Calculated properties

* AgTlSe2 (I-42d): PBEsol cell volume per atom 28.4 Å³ per atom; vs measured: AgTlSe2 (P-31m): volume 28.01 Å³/atom (diffraction)
* TlY3Zn2 (P-3m1, no. 164): LDA cell volume per atom 22.6 Å³ per atom
* α-Mg: r2SCAN cell volume per atom 22.6 Å³ per atom; vs measured: volume 23.24 Å³/atom (diffraction)
* AlB2-type B2Sc (P6/mmm, no. 191): r2SCAN cell volume per atom 10.1 Å³ per atom; vs measured: volume 10.08 Å³/atom (diffraction)